[r2SCAN meta-GGA] GaRuZn (No. 47): formation energy per atom = -0.2 eV atom⁻¹
[r2SCAN meta-GGA] Al6VHf (No. 123): DOS within ~0.2 eV of E_F = 0.273 states/eV per atom
[HSE06 hybrid DFT] MgO2 (No. 205), (001)-plane biaxial strain: -4.5%, cell clamped out of plane: calculated E_gap = 6.8 eV [observed: MgO2 (Pa-3): optical gap 4.41 eV (nanostructure, UV-Vis absorption)]
[DFT (PBEsol)] Sc2InAl2N5 (I4mm): effective mass of electrons = 0.26 m_e
[B3LYP] GaLiSeS (No. 24) (remark: doubtful: it includes the strain energy of another functional's geometry): LiGaS2–LiGaSe2 mixing energy (I-42d endmembers as reference) = 6.450 meV atom⁻¹
[HISS] LiY2AuO2Te2 (P-4m2), +1.6% uniaxial strain along [100]: calculated minimum direct band gap = 2.380 eV, E_strain = 1.922 meV atom⁻¹, stress along the uniaxial loading direction (positive for tension) = 1.942 GPa
[r2SCAN meta-GGA] HfMoNiSi2 (I-4m2), on the lattice of HfCoNiSi2 (remark: without LO-TO splitting): highest optical phonon frequency at Γ = 629 cm^-1
[LAK] Pt2W (No. 71), at 12 GPa: cell volume per atom = 15 A^3/atom
[HISS] orthorhombic RuB2, +1.5% shear, axes [001] and [100]: DOS within ~0.2 eV of E_F = 0.102 states/eV per atom, E_strain = 0.875 meV atom⁻¹, shear stress component = 2.087 GPa
[DFT (PBEsol)] BiSc2SbO8 (No. 71): min. optical phonon freq. at Γ (imag. as negative) = 76.02 cm^-1
[DFT (PBEsol)] WS3 (P21/c): crystal density = 4.819 g/cm³, nearest-neighbor distance averaged over all atoms = 2.196 Å, unit-cell edge length a = 8.187 Å, b = 8.187 Å, c-axis lattice parameter = 14.12 Å, ∠(a, c) of the conventional cell = 125.4 °
[DFT (PBEsol)] Hf2CS (R3m): formation energy per atom = -1.4 eV atom⁻¹
[r2SCAN+D4] KSe4S4 (No. 82): cell volume per atom = 31 A^3/atom
[DFT (PBEsol)] Al4As3Bi (No. 38): crystal density = 4.515 g/cm³, nearest-neighbor distance averaged over all atoms = 2.495 Å, unit-cell edge length a = 4.124 Å, b = 8.265 Å, c-axis lattice parameter = 11.69 Å, average Al-site bond length (4 nearest neighbors) = 2.531 Å
[HSE06 hybrid DFT] β-Cu2HgI4 (I-42m), +3% uniaxial strain along [001]: cell volume per atom = 35 A^3/atom [observed: unstrained Cu2HgI4 (I-42m): volume 32.45 Å³/atom (diffraction)]
[rev-vdW-DF2] ordered AgTe0.5S1.5 (No. 9): calculated minimum direct band gap = 0.950 eV
[DFT (PBEsol)] rutile GeO2, -2.25% biaxial strain parallel to (110): calculated E_gap = 2.1 eV [observed: unstrained GeO2 (rutile, P42/mnm): band gap 4.68 eV]
[mBEEF] Ni5Co (No. 123), +1.6% uniaxial strain parallel to [110]: calculated E_gap = 0.0 eV
[r2SCAN meta-GGA] NiMoSi2 (No. 129), fixed TiNiSi2 cell: DOS within ~0.2 eV of E_F = 0.287 states/eV per atom
[DFT (PBEsol)] Hg3SeTe2 (C2): cell volume per atom = 28 A^3/atom
[DFT-LDA] Zn2SCl2 (P-3m1) (remark: without LO-TO splitting): highest optical phonon frequency at Γ = 296 cm^-1
[r2SCAN+D3(BJ)-ATM] AgCN (No. 160) (remark: doubtful: it relaxed to a cell whose proportions differ from the given one's by over 8%): cell volume per atom = 17 A^3/atom
[PBEsol+DMFT] Al4Fe5Si (No. 123), (110)-plane biaxial strain: +3%, cell clamped out of plane: largest persistent d-electron local moment in the paramagnet = 0.702 Bohr magnetons, maximum short-time (τ = 0) d-shell moment = 1.774 Bohr magnetons, mass enhancement factor = 1.719
[HSE06 hybrid DFT] IrIn2 (P-62m): cell volume per atom = 19 A^3/atom